First-principles data

tetragonal HfTiO4 (I41/a)
functional: r2SCAN meta-GGA
remark: doubtful: it includes the strain energy of another functional's geometry
formation energy: -3.62 eV per atom
expt.: HfTiO4 (orthorhombic alpha-PbO2 type, disordered, Pbcn): formation enthalpy -2034 kJ/mol (powder, 298 K, oxide-melt solution calorimetry with tabulated oxide enthalpies)